Simulation summary

| compound | space group | case | observed | theory | volume [Å3/atom] |
|---|---|---|---|---|---|
| AsGaO2S | P4mm | - | - | r2SCAN | 14.3 |
| BaAl2O4 | I4_1/a | - | BaAl2O4 (P6322): volume = 14.82 Å³/atom (diffraction) | PBEsol | 13.0 |
| MnIrCoGe | F-43m | pressure: 12 GPa | - | PBEsol | 12.1 |
| Cd4SeTe3 | P4/mmm | - | - | r2SCAN | 26.9 |
| ordered MgTe0.5S0.5 | Cm | - | - | r2SCAN+D3(BJ) | 27.1 |
| Zr2Au | I4/mcm | - | Zr2Au (I4/mmm): volume = 20.52 Å³/atom (diffraction) | PET-OMat-S (machine-learned potential) | 21.3 |
| Mg2La3Zn | Cmmm | - | - | PET-OMat-S (machine-learned potential) | 29.5 |
| CaLa2AlO | P4/mmm | - | - | PBEsol | 23.7 |